Calculated properties

- NbTaNa2O6 (R3): r²SCAN cell volume per atom 11.9 Å3/atom
- ordered CuBr0.5I0.5 (P3m1): SevenNet-0 (machine-learned potential) cell volume per atom 25.5 Å3/atom
- Ga3Ti2Hf3 (P6_3/mcm), (0001) plane strained biaxially by -1.2%: r²SCAN cell volume per atom 17.7 Å3/atom
- KCO2 (C2/m): PET-OMat-S+D3(BJ) (machine-learned potential) cell volume per atom 15.2 Å3/atom; vs observed: KCO2 (Pbam): volume 14.35 Å³/atom (diffraction)
- H (I4/mmm): r²SCAN+D3(BJ) (remark: doubtful: it relaxed to a cell whose proportions differ from the given one's by over 8%) cell volume per atom 8.6 Å3/atom
- Ni2LaGe2 (I4/mmm): r²SCAN+rVV10 cell volume per atom 17.2 Å3/atom
- NiCoSi4 (P4/mmm), at 1.5 GPa: DFT-LDA cell volume per atom 12.2 Å3/atom
- K2TaNbS6 (P4/mmm): GGA-PBE cell volume per atom 23.1 Å3/atom
- beta-Li2SO4, -1.5% strain applied along the [010] axis: GGA-PBEsol cell volume per atom 11.8 Å3/atom; vs observed: unstrained Li2SO4 (P21/c): volume 11.70 Å³/atom (diffraction)
- Ga5PAs2Sb2 (R3m): GGA-PBEsol cell volume per atom 24.5 Å3/atom
- NiCu3 (C2/m): GGA-PBEsol cell volume per atom 11.0 Å3/atom
- WTi3Si4 (Pm), at 5 GPa: GGA-PBE cell volume per atom 14.2 Å3/atom
- C14 Os2Hf, -0.75% strain applied along the [11-20] axis: MACE-MPA-0 (machine-learned potential) cell volume per atom 16.8 Å3/atom
- ordered In1.5Ga0.5O3 (R3): GGA-PBE cell volume per atom 12.3 Å3/atom
- 3C-SiC, (110) plane strained biaxially by +0.75%: GFN1-xTB (tight binding) cell volume per atom 11.4 Å3/atom; vs observed: unstrained SiC (F-43m): volume 10.35 Å³/atom (diffraction)
- Sn2C3Si3 (Cm), +2.25% uniaxial strain along [001]: GGA-PBEsol cell volume per atom 15.2 Å3/atom
- NiTi (P4/nmm), at 7.5 GPa: GGA-PBEsol cell volume per atom 12.5 Å3/atom; vs observed: NiTi (P21/m) at ambient pressure: volume 13.68 Å³/atom (diffraction)
- Hf2IrAgSn2 (R3m), +0.8% uniaxial strain along [1-100]: DFT-LDA cell volume per atom 20.8 Å3/atom
- Al3Ru2W3 (Pmm2): PET-OMat-S (machine-learned potential) cell volume per atom 14.9 Å3/atom
- InAlNa2Si4O12 (C2), (001) plane strained biaxially by -1.2%: GGA-PBE cell volume per atom 11.0 Å3/atom
- NiAs-type MoN (P6_3/mmc): WC cell volume per atom 9.9 Å3/atom; vs observed: MoN (P63mc): volume 10.01 Å³/atom (diffraction)
- BiTe (Fm-3m), (110) plane strained biaxially by +0.5%: GFN1-xTB (tight binding) cell volume per atom 30.6 Å3/atom; vs observed: unstrained BiTe (Fm-3m): volume 33.85 Å³/atom (diffraction)
- PtPdSi2 (Pmn21): GGA-PBEsol cell volume per atom 14.7 Å3/atom
- VTiTa2B4 (P2/m): PET-OMat-S (machine-learned potential) cell volume per atom 11.4 Å3/atom